When Ga3AlAs2N2 [P3m1] is calculated with PET-OMat-S (machine-learned potential), the volume is 17 Å³/atom.

We ran WC on ordered Zn0.5Hg0.5SnO3 [R3] and found that its calculated smallest direct gap is 0.390 eV.

When Y3Ir2Pd [P4/mmm] is calculated with DFT (LDA), the volume is 19 Å³/atom.

We ran MACE-MPA-0 (machine-learned potential) on Ti4AlC2S [P-6m2] and found that its bulk modulus is 156 GPa.

When RbLiMgS2 [I-4m2] (on the lattice of CsLiMgS2) is calculated with hybrid DFT (HSE06), the calculated band gap is 4.0 eV.

We ran HSEsol+SOC on delafossite PdCoO2 [R-3m] (+0.8% biaxial strain in the (10-10) plane) and found that its density of states within about 0.2 eV of the Fermi level is 0.075 states/eV per atom, its energy relative to the unstrained cell is 2.313 meV/atom and its mean in-plane stress, positive in tension is 4.636 GPa.

We ran r2SCAN+D3(BJ) on K2NiF4-type barium orthostannate and found that its volume is 16 Å³/atom. When it is measured, the volume is 16.17 Å³/atom (diffraction).

When ScAgAlSn [Pmmm] is calculated with vdW-DF2, the volume is 21 Å³/atom.